Calculated properties

Q: What does DFT-PBE give for tetragonal Si₂GeC [No. 115] (uniaxially strained by -0.8% along [110])?
A: The density of states within about 0.2 eV of the Fermi level is 0.203 states/eV per atom, the mean Fermi velocity is 5.005 10⁵ m/s, the energy relative to the unstrained cell is 0.450 meV/atom and the uniaxial stress, positive in tension is -1.163 GPa.

Q: What does revPBE give for fluorite calcium fluoride (under +6.75% shear between [001] and [110])?
A: The static dielectric constant is 10.2.
As measured, unstrained CaF2 (Fm-3m) has a static permittivity of 6.7.

Task: estimate the TPSS result for tetragonal NaBiHf₂O₆ [No. 123].
Answer: calculated smallest direct gap 2.767 eV

Task: estimate the DFT-PBE result for cubic rubidium auride [No. 221] (+1.5% (001) biaxial strain).
Answer: static dielectric constant 10.2

Task: estimate the DFT-r2SCAN result for monoclinic K₃MnSn₂O₇ [No. 15].
Answer: net magnetic moment 0.00 μB/atom

Q: What does DFT-PBE give for Ba2ZrNbO6 [P4/mmm]?
A: The lattice constant a is 4.170 Å, the lattice constant c is 8.359 Å, the density is 6.338 g/cm³, the mean distance to the nearest neighbour is 2.243 Å, the shortest distance from O to its first shell of neighbours is 2.041 Å and the longest distance from O to its first shell of neighbours is 2.138 Å.

Q: What does PBE+rVV10L give for Ti2NbVO8 [Immm] (-0.8% biaxial strain in the (010) plane)?
A: The net magnetic moment is 0.17 μB/atom.

Task: estimate the GFN1-xTB (tight binding) result for trigonal ordered Ge₀.₇₅Si₀.₂₅ [No. 156].
Answer: calculated smallest direct gap 0.329 eV

Task: estimate the DFT-PBEsol result for rhombohedral CdSnPSb [No. 160].
Answer: volume 29.9 Å³/atom

Q: What does DFT-PBEsol give for tetragonal Pb₂SnTiO₆ [No. 123]?
A: The lattice constant a is 4.006 Å, the lattice constant c is 7.962 Å, the density is 8.800 g/cm³ and the mean distance to the nearest neighbour is 2.132 Å.

Task: estimate the GFN1-xTB (tight binding) result for rhombohedral Bi₈Te₉ [No. 166] (+2.25% (0001) biaxial strain, out-of-plane dimension fixed).
Answer: energy relative to the unstrained cell 12.48 meV/atom and mean in-plane stress, positive in tension 2.614 GPa

Q: What does LAK give for orthorhombic Cu₅NiSn₂ [No. 25] (remark: doubtful: it includes the strain energy of another functional's geometry)?
A: The formation energy is 0.08 eV/atom.

Q: What does DFT-PBEsol give for rhombohedral perovskite lanthanum aluminate?
A: The volume is 10.8 Å³/atom.
Experiment gives it a volume of 10.85 Å³/atom (diffraction).

Task: estimate the DFT-PBE result for orthorhombic PdRuFe₄ [No. 67].
Answer: lattice constant a 2.911 Å, lattice constant b 4.293 Å, lattice constant c 24.93 Å, density 9.185 g/cm³ and mean distance to the nearest neighbour 2.476 Å

Q: What does PBE0@PBE give for trigonal ordered Cd₀.₅Zn₀.₅Se [No. 156]?
A: The calculated smallest direct gap is 2.331 eV.
When Cd0.5Zn0.5Se (alloy, F-43m) is measured, the band gap is 2.1 eV (experimental value quoted from Adachi's 2009 compilation).

Task: estimate the HSE06@PBE result for orthorhombic ordered W₀.₅Mo₀.₅O₃ [No. 25] (uniaxially strained by +0.75% along [001]).
Answer: calculated band gap 1.84 eV